Computed values

Ba3NiO4 [No. 167]; PBEsol+U; net magnetization 0.2 μB per atom
Hg3PbS2Se2 [No. 35]; revM11; theoretical E_gap 5.1 eV
TeO2 [No. 15], sheared by +4.5% between the [100] and [010] axes; HSE06+D3 (remark: doubtful: the k-points may have missed a band edge, or a crossing of bands); theoretical minimum vertical band gap 4.784 eV; vs measured: unstrained TeO2 (alpha-TeO2 (paratellurite), P41212): smallest direct gap = 3.79 eV (powder, diffuse reflectance spectroscopy)
Sn4Ge3Si3 [Imm2], -4.5% biaxial strain in the (001) plane; PET-OMat-S (machine-learned potential); energy relative to the unstrained structure 31.05 meV atom⁻¹; avg. in-plane stress (+ = tension) -4.151 GPa